Relaxed structures from a DFT study of interstitial O in GaN (P63mc)

They can include metastable forms and reference structures, such as a clean host or a free molecule. Learned potentials proposed many of the starting structures, and made any amorphous part.

A periodic cell (Ga36N36O), relaxed in r2SCAN with forces of up to 0.25 eV/Å left:
73
Lattice="9.5516 0 0 4.7758 8.2719 0 0 0 10.3689" pbc="T T T"
Ga 3.187 1.839 0.001
Ga 9.527 1.817 0.01
Ga 7.977 4.605 0
Ga 6.34 7.338 0.01
O 13.361 7.682 1.198
N 3.197 1.844 1.948
N 6.391 1.833 1.939
N 4.785 4.616 1.938
N 11.159 4.604 1.943
N 9.57 7.357 1.943
N 9.553 1.864 1.973
N 7.977 4.602 1.95
N 6.401 7.336 1.973
N 12.735 7.356 2.478
Ga 1.597 0.918 2.575
Ga 4.79 0.923 2.582
Ga 3.198 3.684 2.581
Ga 6.383 3.683 2.567
Ga 9.569 3.691 2.589
Ga 7.987 6.437 2.589
Ga 11.094 6.402 2.639
Ga 7.968 1.014 2.71
Ga 4.865 6.394 2.705
N 1.617 0.932 4.527
N 4.796 0.932 4.533
N 3.206 3.686 4.532
N 6.397 3.691 4.519
N 9.581 3.706 4.539
N 8.002 6.441 4.539
N 4.848 6.423 4.648
N 11.161 6.442 4.586
N 7.987 0.985 4.651
Ga 3.201 1.848 5.179
Ga 6.363 1.874 5.19
Ga 9.609 1.879 5.192
Ga 4.806 4.572 5.187
Ga 7.984 4.608 5.184
Ga 11.172 4.601 5.19
Ga 6.434 7.38 5.19
Ga 9.571 7.373 5.19
Ga 12.774 7.373 5.164
N 3.19 1.839 7.136
N 6.346 1.864 7.119
N 9.599 1.863 7.124
N 4.79 4.558 7.116
N 7.972 4.599 7.142
N 11.159 4.586 7.134
N 6.417 7.378 7.122
N 9.554 7.367 7.135
N 12.75 7.358 7.137
Ga 7.972 0.98 7.654
Ga 4.839 6.409 7.651
Ga 11.13 6.423 7.712
Ga 1.604 0.923 7.798
Ga 4.781 0.93 7.778
Ga 3.198 3.672 7.777
Ga 6.38 3.68 7.792
Ga 9.566 3.68 7.793
Ga 7.973 6.44 7.791
N 7.956 0.999 9.572
N 4.848 6.387 9.567
N 4.784 0.925 9.73
N 3.194 3.679 9.728
N 6.383 3.683 9.738
N 9.567 3.677 9.741
N 7.971 6.444 9.739
N 11.131 6.424 9.682
N 1.588 0.914 9.751
Ga 12.766 7.366 9.884
Ga 6.392 1.835 10.343
Ga 4.787 4.617 10.341
Ga 11.157 4.598 10.361
Ga 9.562 7.361 10.361

A periodic cell (Ga70N70O), relaxed in r2SCAN with forces of up to 0.22 eV/Å left:
141
Lattice="9.5516 5.5146 -5.1844 3.1839 11.0292 5.1844 11.1435 -2.7573 5.1844" pbc="T T T"
N 7.934 4.574 -3.227
N 11.141 4.616 -3.231
N 9.652 7.414 -2.703
Ga 6.352 3.657 -2.589
Ga 9.544 3.694 -2.592
Ga 7.853 6.375 -2.506
Ga 11.245 6.406 -2.499
N 1.633 0.91 -0.713
N 6.361 3.669 -0.633
N 9.549 3.685 -0.638
N 12.734 3.678 -0.649
N 15.916 3.677 -0.643
N 7.919 6.412 -0.564
N 11.187 6.422 -0.559
N 14.342 6.435 -0.634
N 12.739 9.193 -0.629
N 11.153 11.96 -0.634
N 9.563 9.239 -0.55
Ga 3.186 1.842 -0.001
Ga 6.366 1.836 0.005
Ga 9.544 1.844 -0.019
Ga 12.746 1.843 -0.023
Ga 4.774 4.595 0.007
Ga 7.95 4.577 0.031
Ga 11.147 4.581 0.024
Ga 14.328 4.594 -0.004
Ga 17.531 4.578 -0.005
Ga 15.937 7.349 0.002
Ga 6.345 7.356 0.031
Ga 9.548 7.353 -0.022
Ga 12.763 7.361 0.032
Ga 7.947 10.123 0.027
Ga 11.165 10.132 0.036
Ga 14.333 10.113 0.003
Ga 12.741 12.884 0.002
O 20.122 4.323 1.236
N 9.539 1.847 1.929
N 12.753 1.851 1.925
N 14.312 4.597 1.947
N 9.55 7.353 1.945
N 9.546 12.857 1.948
N 4.772 -0.916 1.952
N 3.214 1.842 1.953
N 6.38 1.841 1.957
N 15.913 1.835 1.952
N 1.609 4.621 1.952
N 4.777 4.597 1.96
N 7.958 4.589 1.977
N 11.136 4.583 1.968
N 17.469 4.583 1.963
N 19.122 7.339 1.956
N 6.361 7.356 1.977
N 12.746 7.358 1.976
N 15.933 7.351 1.954
N 7.945 10.113 1.971
N 11.153 10.119 1.979
N 14.331 10.113 1.956
N 17.514 10.11 1.951
N 12.74 12.882 1.954
N 15.921 12.87 1.951
Ga 11.148 0.963 2.514
Ga 4.799 0.92 2.596
Ga 7.965 0.912 2.586
Ga 14.326 0.919 2.585
Ga 3.186 3.679 2.601
Ga 6.366 3.675 2.603
Ga 9.545 3.671 2.606
Ga 12.732 3.679 2.596
Ga 15.889 3.672 2.597
Ga 4.774 6.434 2.603
Ga 7.963 6.437 2.59
Ga 11.138 6.432 2.578
Ga 14.339 6.431 2.586
Ga 17.522 6.419 2.593
Ga 6.36 9.19 2.606
Ga 9.547 9.188 2.578
Ga 12.742 9.195 2.599
Ga 15.924 9.19 2.586
Ga 19.103 9.188 2.585
Ga 7.96 11.947 2.597
Ga 11.146 11.962 2.588
Ga 14.328 11.953 2.586
Ga 17.516 11.951 2.581
Ga 15.917 14.707 2.584
Ga 20.725 6.54 2.697
N 9.466 -1.889 4.36
N 7.974 0.907 4.543
N 14.327 0.918 4.542
N 11.16 0.959 4.465
N 12.737 3.675 4.547
N 7.96 6.433 4.547
N 11.135 6.423 4.529
N 14.335 6.425 4.532
N 17.518 6.428 4.548
N 3.182 9.207 4.542
N 9.539 9.188 4.529
N 12.734 9.189 4.549
N 15.922 9.19 4.541
N 19.104 9.19 4.537
N 20.694 11.944 4.541
N 7.96 11.95 4.548
N 11.139 11.959 4.532
N 14.328 11.951 4.54
N 17.516 11.951 4.53
N 6.371 3.674 4.553
N 9.552 3.662 4.556
N 15.908 3.673 4.553
N 4.776 6.437 4.553
N 6.358 9.197 4.556
Ga 11.119 -0.935 4.713
Ga 12.732 7.332 5.144
Ga 11.125 10.118 5.144
Ga 9.567 1.817 5.185
Ga 12.739 1.838 5.183
Ga 7.964 4.594 5.183
Ga 11.142 4.592 5.183
Ga 14.323 4.595 5.19
Ga 15.92 7.345 5.166
Ga 6.37 7.356 5.183
Ga 9.554 7.354 5.175
Ga 4.767 10.129 5.183
Ga 7.957 10.111 5.183
Ga 14.329 10.111 5.166
Ga 17.52 10.117 5.162
Ga 20.694 10.112 5.18
Ga 19.105 12.869 5.179
Ga 22.281 12.892 5.175
N 11.143 4.591 7.136
N 14.335 4.605 7.141
N 12.729 7.315 7.083
N 15.919 7.34 7.115
N 9.554 7.355 7.128
N 11.107 10.125 7.082
N 14.326 10.11 7.13
N 17.529 10.119 7.111
Ga 12.676 9.158 7.64
Ga 15.957 9.174 7.701
Ga 12.747 3.697 7.78
Ga 11.139 6.429 7.772
Ga 14.323 6.442 7.769
Ga 9.545 9.192 7.773

A periodic cell (Ga70N70O, charge -1, atomic moments summing to 0.9 μB), relaxed in r2SCAN with forces of up to 0.18 eV/Å left:
141
Lattice="9.5516 5.5146 -5.1844 3.1839 11.0292 5.1844 11.1435 -2.7573 5.1844" pbc="T T T"
O 9.646 5.435 -4.328
N 7.81 4.534 -3.125
N 11.213 4.569 -3.116
N 9.536 7.497 -3.127
Ga 9.509 3.711 -2.605
Ga 7.977 6.42 -2.601
Ga 11.107 6.461 -2.591
Ga 6.282 3.637 -2.536
N 1.694 0.981 -0.747
N 6.339 3.658 -0.587
N 9.541 3.675 -0.63
N 12.742 3.668 -0.621
N 15.92 3.674 -0.635
N 7.955 6.433 -0.628
N 11.138 6.443 -0.625
N 14.323 6.43 -0.633
N 9.54 9.217 -0.591
N 12.73 9.188 -0.632
N 11.131 11.93 -0.641
Ga 6.374 1.825 0.023
Ga 9.553 1.842 0.002
Ga 12.734 1.828 0.003
Ga 3.211 1.856 -0.016
Ga 4.767 4.606 0.019
Ga 7.946 4.593 -0.005
Ga 11.134 4.598 -0.016
Ga 14.331 4.592 0.007
Ga 17.52 4.592 0.003
Ga 15.921 7.349 -0.001
Ga 6.369 7.355 -0.004
Ga 9.541 7.362 -0.005
Ga 12.728 7.35 0.002
Ga 7.947 10.127 0.016
Ga 11.138 10.111 0.015
Ga 14.329 10.1 -0.003
Ga 12.736 12.837 -0.024
N 3.176 1.843 1.948
N 11.141 4.597 1.944
N 17.508 10.119 1.948
N 12.728 12.881 1.939
N 15.926 12.856 1.949
N 4.797 -0.92 1.957
N 6.365 1.829 1.972
N 9.55 1.835 1.958
N 12.714 1.833 1.952
N 15.879 1.837 1.957
N 1.594 4.621 1.961
N 4.77 4.592 1.968
N 7.957 4.594 1.958
N 14.324 4.594 1.957
N 17.512 4.599 1.954
N 6.363 7.352 1.953
N 9.548 7.357 1.955
N 12.733 7.356 1.954
N 15.917 7.355 1.951
N 19.087 7.388 1.957
N 7.946 10.105 1.965
N 11.143 10.116 1.966
N 14.324 10.116 1.95
N 9.532 12.844 1.96
Ga 4.761 0.92 2.597
Ga 7.962 0.915 2.602
Ga 11.134 0.904 2.613
Ga 14.303 0.922 2.597
Ga 3.17 3.678 2.596
Ga 6.366 3.673 2.593
Ga 9.553 3.675 2.59
Ga 12.726 3.672 2.586
Ga 15.926 3.672 2.587
Ga 4.772 6.432 2.589
Ga 7.957 6.436 2.589
Ga 11.138 6.433 2.583
Ga 14.325 6.434 2.585
Ga 17.517 6.435 2.588
Ga 20.683 6.516 2.644
Ga 6.351 9.191 2.594
Ga 9.546 9.194 2.595
Ga 12.733 9.195 2.59
Ga 15.917 9.196 2.584
Ga 19.103 9.212 2.589
Ga 7.947 11.94 2.598
Ga 17.52 11.95 2.588
Ga 11.142 11.961 2.594
Ga 14.316 11.964 2.583
Ga 15.978 14.673 2.614
N 3.183 9.067 4.423
N 9.529 -1.829 4.517
N 14.331 0.944 4.549
N 6.372 3.67 4.548
N 9.554 3.673 4.545
N 12.727 3.67 4.535
N 15.928 3.676 4.537
N 4.789 6.408 4.541
N 7.96 6.436 4.546
N 11.14 6.432 4.536
N 14.325 6.431 4.533
N 17.514 6.437 4.54
N 6.358 9.192 4.55
N 9.549 9.191 4.549
N 12.733 9.191 4.536
N 15.921 9.196 4.533
N 19.106 9.199 4.538
N 11.15 11.949 4.549
N 14.326 11.951 4.535
N 17.516 11.958 4.535
N 7.961 0.92 4.552
N 11.144 0.895 4.561
N 7.982 11.943 4.551
N 20.714 11.954 4.556
Ga 4.724 10.141 5.117
Ga 11.19 -0.986 5.244
Ga 9.563 1.827 5.19
Ga 12.722 1.83 5.193
Ga 7.963 4.595 5.18
Ga 11.145 4.597 5.183
Ga 14.326 4.582 5.153
Ga 6.361 7.357 5.179
Ga 9.554 7.353 5.186
Ga 12.731 7.353 5.167
Ga 15.918 7.353 5.165
Ga 7.949 10.109 5.186
Ga 11.144 10.111 5.182
Ga 14.323 10.113 5.17
Ga 17.519 10.121 5.166
Ga 20.698 10.119 5.191
Ga 19.12 12.862 5.192
Ga 22.363 12.853 5.238
N 11.147 4.608 7.135
N 14.332 4.57 7.089
N 9.561 7.354 7.14
N 12.734 7.354 7.109
N 15.92 7.355 7.107
N 11.151 10.112 7.132
N 14.327 10.113 7.113
N 17.532 10.127 7.102
Ga 14.325 6.408 7.716
Ga 15.939 9.209 7.726
Ga 12.743 3.692 7.776
Ga 11.16 6.443 7.793
Ga 9.571 9.191 7.783
Ga 12.749 9.184 7.77

A periodic cell (Ga70N70O, charge +1, atomic moments summing to 0.8 μB), relaxed in r2SCAN with forces of up to 0.27 eV/Å left:
141
Lattice="9.5516 5.5146 -5.1844 3.1839 11.0292 5.1844 11.1435 -2.7573 5.1844" pbc="T T T"
N 7.909 4.52 -3.252
N 11.143 4.608 -3.229
N 9.97 7.595 -2.873
Ga 6.32 3.616 -2.593
Ga 9.545 3.683 -2.588
Ga 7.673 6.27 -2.56
Ga 11.383 6.352 -2.477
N 1.604 0.918 -0.663
N 15.898 3.666 -0.653
N 7.967 6.437 -0.675
N 6.365 3.674 -0.643
N 9.553 3.68 -0.641
N 12.732 3.671 -0.648
N 11.196 6.415 -0.566
N 14.347 6.433 -0.634
N 9.562 9.245 -0.563
N 12.743 9.194 -0.627
N 11.154 11.964 -0.634
Ga 3.192 1.845 0.005
Ga 6.37 1.836 0.002
Ga 9.547 1.836 -0.012
Ga 12.739 1.835 -0.013
Ga 4.777 4.596 0.004
Ga 7.962 4.584 0.002
Ga 11.148 4.567 0.03
Ga 14.317 4.592 -0.004
Ga 17.482 4.586 -0.029
Ga 6.359 7.36 0.002
Ga 9.575 7.366 -0.025
Ga 12.777 7.367 0.04
Ga 15.934 7.357 0.005
Ga 7.938 10.128 0.031
Ga 11.178 10.139 0.041
Ga 14.339 10.116 0.005
Ga 12.747 12.878 0.005
O 20.183 4.311 1.48
N 4.77 -0.916 1.948
N 9.552 1.844 1.94
N 12.742 1.844 1.94
N 15.904 1.829 1.949
N 7.961 4.602 1.945
N 14.289 4.6 1.945
N 17.418 4.59 1.933
N 6.374 7.351 1.945
N 9.553 7.354 1.927
N 17.508 10.112 1.946
N 9.537 12.833 1.945
N 15.919 12.864 1.946
N 6.403 1.847 1.951
N 3.272 1.854 1.957
N 4.791 4.604 1.952
N 11.131 4.586 1.968
N 1.649 4.664 1.957
N 19.114 7.346 1.957
N 12.747 7.359 1.977
N 15.932 7.353 1.955
N 7.945 10.105 1.968
N 11.155 10.117 1.978
N 14.332 10.113 1.956
N 12.741 12.879 1.956
Ga 11.147 0.947 2.546
Ga 4.844 0.917 2.598
Ga 7.976 0.914 2.584
Ga 14.317 0.913 2.591
Ga 3.213 3.693 2.608
Ga 6.376 3.681 2.594
Ga 9.541 3.675 2.596
Ga 12.718 3.676 2.6
Ga 15.841 3.665 2.591
Ga 4.784 6.438 2.594
Ga 7.968 6.439 2.583
Ga 11.142 6.433 2.579
Ga 14.336 6.433 2.592
Ga 17.513 6.426 2.597
Ga 6.362 9.183 2.596
Ga 9.55 9.19 2.579
Ga 12.745 9.197 2.604
Ga 15.921 9.193 2.592
Ga 19.092 9.207 2.587
Ga 7.951 11.934 2.6
Ga 14.329 11.949 2.592
Ga 17.511 11.948 2.582
Ga 11.147 11.957 2.592
Ga 15.927 14.688 2.586
Ga 20.744 6.682 2.711
N 9.468 -1.888 4.433
N 7.97 0.911 4.542
N 11.151 0.928 4.521
N 14.327 0.918 4.548
N 6.373 3.676 4.544
N 9.55 3.665 4.549
N 12.737 3.673 4.549
N 15.917 3.673 4.542
N 4.779 6.437 4.544
N 7.961 6.433 4.534
N 11.137 6.426 4.529
N 14.333 6.427 4.537
N 17.516 6.432 4.543
N 3.183 9.202 4.542
N 6.358 9.193 4.549
N 9.542 9.187 4.529
N 15.917 9.19 4.546
N 19.098 9.189 4.537
N 7.958 11.949 4.549
N 14.326 11.945 4.546
N 17.508 11.945 4.533
N 20.677 11.933 4.532
N 11.141 11.955 4.537
N 12.733 9.189 4.554
Ga 11.086 -0.953 4.799
Ga 9.556 1.83 5.184
Ga 12.745 1.841 5.189
Ga 7.962 4.598 5.18
Ga 11.142 4.594 5.178
Ga 14.327 4.597 5.187
Ga 12.731 7.337 5.155
Ga 15.916 7.349 5.173
Ga 6.372 7.352 5.18
Ga 9.552 7.352 5.172
Ga 4.771 10.117 5.183
Ga 7.958 10.108 5.178
Ga 11.128 10.114 5.154
Ga 14.325 10.108 5.18
Ga 17.511 10.114 5.171
Ga 20.688 10.103 5.18
Ga 22.265 12.847 5.155
Ga 19.093 12.861 5.177
N 11.143 4.589 7.133
N 14.353 4.621 7.136
N 12.726 7.322 7.102
N 9.547 7.35 7.123
N 15.924 7.351 7.125
N 11.112 10.118 7.102
N 17.519 10.112 7.125
N 14.319 10.105 7.152
Ga 12.68 9.16 7.677
Ga 15.945 9.18 7.731
Ga 12.767 3.737 7.782
Ga 11.13 6.427 7.764
Ga 14.331 6.451 7.768
Ga 9.539 9.182 7.764

A periodic cell (Ga36N36O), relaxed in r2SCAN with forces of up to 0.35 eV/Å left:
73
Lattice="9.5516 0 0 4.7758 8.2719 0 0 0 10.3689" pbc="T T T"
Ga 9.565 1.872 0.014
Ga 4.793 4.646 0.002
N 9.492 6.927 1.753
N 3.177 1.881 1.942
N 6.399 1.956 1.936
N 7.958 4.571 1.913
N 11.168 4.553 1.928
N 6.358 7.387 1.934
N 12.726 7.375 1.93
N 9.551 1.844 1.962
N 4.778 4.639 1.959
Ga 1.6 0.947 2.597
Ga 7.928 0.943 2.588
Ga 3.183 3.721 2.594
Ga 9.555 3.69 2.577
Ga 6.392 3.757 2.593
Ga 7.872 6.372 2.565
Ga 11.24 6.35 2.617
Ga 4.771 6.486 2.582
Ga 4.792 1.367 2.764
O 9.94 7.875 2.767
N 1.615 0.978 4.548
N 7.955 0.969 4.542
N 3.2 3.736 4.545
N 9.569 3.719 4.532
N 6.399 3.763 4.546
N 4.801 6.495 4.532
N 7.983 6.498 4.503
N 11.2 6.431 4.571
N 4.791 1.131 4.685
Ga 9.598 7.464 5.048
Ga 6.423 1.947 5.25
Ga 9.558 1.88 5.174
Ga 11.156 4.625 5.203
Ga 4.793 4.659 5.181
Ga 7.999 4.669 5.175
Ga 6.396 7.409 5.173
Ga 12.759 7.402 5.186
Ga 3.162 1.93 5.258
N 9.56 1.875 7.129
N 4.783 4.643 7.131
N 7.978 4.64 7.12
N 11.155 4.62 7.143
N 6.377 7.401 7.121
N 9.569 7.41 7.069
N 12.755 7.404 7.131
N 3.179 1.891 7.188
N 6.398 1.899 7.182
Ga 7.982 6.486 7.724
Ga 11.151 6.477 7.721
Ga 1.592 0.959 7.787
Ga 4.792 0.961 7.752
Ga 7.978 0.961 7.792
Ga 3.198 3.729 7.798
Ga 6.38 3.742 7.777
Ga 9.56 3.711 7.771
Ga 4.789 6.479 7.768
N 1.607 0.96 9.737
N 4.798 0.953 9.726
N 7.973 0.961 9.741
N 3.211 3.717 9.739
N 6.373 3.727 9.718
N 9.567 3.705 9.721
N 4.792 6.477 9.719
N 7.96 6.46 9.673
N 11.173 6.457 9.669
Ga 7.974 4.63 10.337
Ga 11.158 4.633 10.348
Ga 6.388 7.39 10.348
Ga 9.567 7.371 10.263
Ga 12.741 7.385 10.344
Ga 3.206 1.873 10.355
Ga 6.38 1.893 10.358

A periodic cell (Ga36N36O, charge +1, net moment 1 μB), relaxed in HSE06 with forces of up to 0.61 eV/Å left:
73
Lattice="9.5516 0 0 4.7758 8.2719 0 0 0 10.3689" pbc="T T T"
Ga 3.182 1.843 -0.001
Ga 4.782 4.599 0.01
Ga 7.964 4.587 0.001
Ga 6.363 7.36 0
Ga 9.547 7.351 0.003
O 9.046 1.559 1.471
N 6.317 1.842 1.939
N 12.717 7.306 1.939
N 3.23 1.853 1.955
N 4.796 4.606 1.96
N 7.972 4.588 1.963
N 11.181 4.628 1.954
N 9.545 7.348 1.961
N 6.368 7.364 1.961
N 9.962 2.075 2.308
Ga 7.708 0.773 2.639
Ga 4.767 0.914 2.598
Ga 3.209 3.69 2.603
Ga 6.372 3.676 2.602
Ga 4.778 6.436 2.602
Ga 7.954 6.429 2.597
Ga 11.136 6.429 2.598
Ga 1.81 0.833 2.717
Ga 9.587 3.908 2.721
N 4.792 0.922 4.546
N 7.98 0.931 4.525
N 6.383 3.689 4.547
N 4.794 6.44 4.548
N 7.97 6.44 4.547
N 11.153 6.448 4.546
N 1.645 0.907 4.629
N 3.198 3.685 4.554
N 9.568 3.731 4.631
Ga 3.227 1.861 5.224
Ga 6.367 1.861 5.182
Ga 9.582 1.857 5.173
Ga 4.788 4.603 5.195
Ga 7.95 4.62 5.221
Ga 11.185 4.624 5.225
Ga 6.383 7.333 5.22
Ga 12.754 7.342 5.181
Ga 9.559 7.358 5.197
N 6.347 1.847 7.114
N 9.545 1.833 7.143
N 4.779 4.596 7.147
N 9.548 7.349 7.146
N 12.734 7.329 7.114
N 3.197 1.849 7.158
N 7.946 4.604 7.157
N 11.161 4.601 7.159
N 6.369 7.336 7.157
Ga 1.617 0.905 7.733
Ga 7.915 0.892 7.691
Ga 9.552 3.704 7.732
Ga 4.776 0.913 7.784
Ga 3.195 3.682 7.799
Ga 6.364 3.675 7.787
Ga 4.773 6.429 7.786
Ga 7.961 6.434 7.801
Ga 11.139 6.436 7.784
N 7.883 0.875 9.622
N 1.599 0.916 9.705
N 4.76 0.913 9.732
N 3.189 3.679 9.749
N 6.371 3.673 9.741
N 9.553 3.686 9.703
N 4.774 6.438 9.74
N 11.13 6.424 9.732
N 7.954 6.43 9.751
Ga 9.499 1.808 9.976
Ga 6.351 1.833 10.346
Ga 12.722 7.341 10.346
Ga 11.147 4.592 10.368

A periodic cell (Ga36N36O), relaxed in HSE06 with forces of up to 0.40 eV/Å left:
73
Lattice="9.5516 0 0 4.7758 8.2719 0 0 0 10.3689" pbc="T T T"
Ga 3.196 1.845 0.004
Ga 6.403 1.826 0.007
Ga 4.795 4.604 0.014
Ga 7.985 4.585 0.01
Ga 11.156 4.6 0.003
Ga 6.375 7.371 0.006
Ga 9.561 7.357 0.011
Ga 12.744 7.386 0.001
O 8.989 1.575 1.247
N 3.201 1.844 1.957
N 6.346 1.831 1.974
N 4.791 4.602 1.962
N 7.982 4.588 1.968
N 11.161 4.609 1.958
N 12.73 7.343 1.968
N 6.375 7.369 1.963
N 9.551 7.35 1.964
N 9.661 1.903 2.482
Ga 4.772 0.918 2.598
Ga 3.197 3.683 2.598
Ga 6.379 3.672 2.595
Ga 4.78 6.441 2.596
Ga 7.962 6.432 2.596
Ga 11.146 6.434 2.594
Ga 1.693 0.889 2.69
Ga 7.871 0.868 2.686
Ga 9.583 3.782 2.703
N 4.775 0.917 4.549
N 6.379 3.686 4.548
N 4.79 6.439 4.547
N 7.968 6.44 4.549
N 11.143 6.437 4.545
N 1.636 0.913 4.632
N 7.93 0.904 4.63
N 3.199 3.686 4.552
N 9.569 3.724 4.643
Ga 9.557 1.843 5.163
Ga 3.214 1.856 5.212
Ga 6.343 1.856 5.191
Ga 4.79 4.604 5.193
Ga 7.953 4.616 5.208
Ga 11.177 4.619 5.213
Ga 6.381 7.341 5.205
Ga 12.738 7.325 5.19
Ga 9.558 7.357 5.197
N 9.554 1.837 7.15
N 6.335 1.859 7.122
N 7.945 4.609 7.149
N 6.374 7.332 7.147
N 12.74 7.312 7.12
N 3.209 1.854 7.151
N 4.786 4.599 7.15
N 11.174 4.609 7.151
N 9.556 7.353 7.154
Ga 1.632 0.903 7.712
Ga 7.911 0.89 7.657
Ga 9.56 3.717 7.709
Ga 4.781 0.92 7.801
Ga 3.2 3.684 7.798
Ga 6.37 3.677 7.797
Ga 4.779 6.433 7.795
Ga 7.965 6.436 7.804
Ga 11.15 6.437 7.801
N 7.887 0.875 9.562
N 1.639 0.913 9.671
N 4.785 0.923 9.749
N 3.202 3.685 9.748
N 9.574 3.721 9.663
N 4.785 6.447 9.747
N 11.152 6.437 9.748
N 6.387 3.674 9.75
N 7.967 6.434 9.753
Ga 9.537 1.828 9.908

A periodic cell (Ga36N36O, charge -1, net moment 1 μB), relaxed in HSE06 with forces of up to 0.25 eV/Å left:
73
Lattice="9.5516 0 0 4.7758 8.2719 0 0 0 10.3689" pbc="T T T"
Ga 6.399 1.823 -0.001
Ga 7.979 4.588 0.001
Ga 11.148 4.592 0.006
Ga 9.565 7.347 0.002
Ga 12.81 7.329 0.038
Ga 9.611 1.766 0.053
O 4.875 8.18 0.851
N 3.182 1.85 1.945
N 4.77 4.613 1.942
N 6.364 1.845 1.952
N 7.947 4.616 1.957
N 11.125 4.604 1.962
N 12.597 7.31 2.046
N 9.524 7.357 1.957
N 9.537 1.963 2.051
N 6.414 7.348 2.059
Ga 4.771 0.922 2.582
Ga 7.971 0.913 2.579
Ga 1.567 0.958 2.596
Ga 3.171 3.694 2.575
Ga 6.363 3.687 2.58
Ga 9.537 3.733 2.639
Ga 7.982 6.422 2.615
Ga 11.075 6.415 2.64
Ga 4.731 6.474 2.571
N 4.782 0.92 4.538
N 7.961 0.926 4.548
N 3.176 3.691 4.53
N 6.375 3.683 4.536
N 4.767 6.44 4.544
N 1.597 0.942 4.557
N 9.547 3.712 4.588
N 7.964 6.437 4.563
N 11.114 6.428 4.59
Ga 6.373 1.843 5.176
Ga 3.197 1.854 5.167
Ga 9.548 1.856 5.173
Ga 4.776 4.596 5.158
Ga 7.954 4.606 5.213
Ga 11.144 4.601 5.22
Ga 6.362 7.365 5.16
Ga 9.544 7.363 5.213
Ga 12.722 7.357 5.169
N 3.216 1.846 7.105
N 6.379 1.83 7.127
N 9.555 1.838 7.121
N 4.784 4.56 7.096
N 6.371 7.349 7.108
N 12.732 7.345 7.116
N 7.961 4.591 7.159
N 11.15 4.588 7.165
N 9.552 7.352 7.159
Ga 1.617 0.932 7.726
Ga 4.774 6.401 7.717
Ga 4.788 0.921 7.781
Ga 7.974 0.907 7.77
Ga 3.195 3.67 7.781
Ga 6.371 3.664 7.779
Ga 9.556 3.659 7.805
Ga 7.952 6.436 7.787
Ga 11.155 6.433 7.798
N 1.699 0.97 9.625
N 4.785 6.313 9.608
N 4.81 0.914 9.732
N 7.959 0.919 9.703
N 3.197 3.672 9.731
N 6.393 3.654 9.73
N 9.566 3.655 9.748
N 7.965 6.433 9.737
N 11.161 6.431 9.744
Ga 4.795 4.571 10.347
Ga 6.329 7.378 10.296
Ga 3.219 1.841 10.35

A periodic cell (Ga36N36O, charge -2), relaxed in HSE06 with forces of up to 0.12 eV/Å left:
73
Lattice="9.5516 0 0 4.7758 8.2719 0 0 0 10.3689" pbc="T T T"
Ga 9.556 1.72 0.038
Ga 7.973 4.601 0.009
Ga 11.143 4.599 0.008
Ga 9.557 7.346 0.008
Ga 6.271 7.411 0.037
Ga 12.84 7.412 0.03
O 4.776 8.268 0.774
N 3.183 1.835 1.942
N 6.376 1.833 1.943
N 4.779 4.602 1.943
N 7.969 4.597 1.971
N 11.14 4.596 1.969
N 9.553 7.344 1.968
N 9.556 1.967 2.081
N 6.486 7.287 2.08
N 12.623 7.286 2.076
Ga 8.004 0.893 2.55
Ga 4.778 6.484 2.547
Ga 1.558 0.896 2.556
Ga 4.78 0.911 2.571
Ga 3.182 3.679 2.571
Ga 6.377 3.679 2.57
Ga 9.556 3.727 2.65
Ga 8.009 6.407 2.649
Ga 11.099 6.406 2.647
N 1.605 0.925 4.545
N 4.784 0.91 4.531
N 7.964 0.923 4.542
N 3.182 3.685 4.531
N 6.385 3.685 4.531
N 4.783 6.433 4.54
N 9.559 3.709 4.605
N 7.993 6.42 4.604
N 11.124 6.42 4.603
Ga 3.195 1.843 5.155
Ga 6.372 1.842 5.154
Ga 9.558 1.844 5.159
Ga 4.783 4.596 5.153
Ga 7.966 4.597 5.231
Ga 11.152 4.597 5.23
Ga 6.378 7.353 5.158
Ga 9.558 7.356 5.229
Ga 12.738 7.352 5.157
N 3.206 1.847 7.095
N 6.348 1.849 7.093
N 9.554 1.841 7.108
N 4.777 4.568 7.093
N 6.374 7.348 7.106
N 12.731 7.347 7.105
N 7.957 4.59 7.176
N 11.15 4.59 7.175
N 9.552 7.355 7.174
Ga 1.61 0.926 7.731
Ga 7.944 0.926 7.727
Ga 4.777 6.412 7.727
Ga 4.778 0.927 7.782
Ga 3.195 3.669 7.783
Ga 6.361 3.669 7.783
Ga 9.554 3.654 7.817
Ga 7.944 6.442 7.816
Ga 11.161 6.441 7.815
N 1.696 0.976 9.617
N 7.864 0.978 9.61
N 4.781 6.317 9.609
N 4.782 0.92 9.731
N 3.191 3.677 9.732
N 6.375 3.677 9.732
N 9.558 3.656 9.758
N 7.948 6.445 9.758
N 11.164 6.443 9.757
Ga 3.197 1.843 10.346
Ga 6.367 1.843 10.346
Ga 4.782 4.589 10.346
